Computed values

Formula; Space group; Case; experiment; Theory; V/N [A^3/atom]
Mn2SeTe; No. 10; +3% strain applied along the [001] axis; -; PBE; 22.3
intermetallic FeCo2Ni; No. 187; -; -; PET-OMat-S (machine-learned potential); 10.8
Zn3Al2Ge3N8; No. 35; at a pressure of 5 GPa; -; SevenNet-0 (machine-learned potential); 11.4
CsAlSiO4; No. 5; -; CsAlSiO4 (Pna21): volume = 16.22 Å³/atom (diffraction); SevenNet-l3i5 (machine-learned potential); 17.0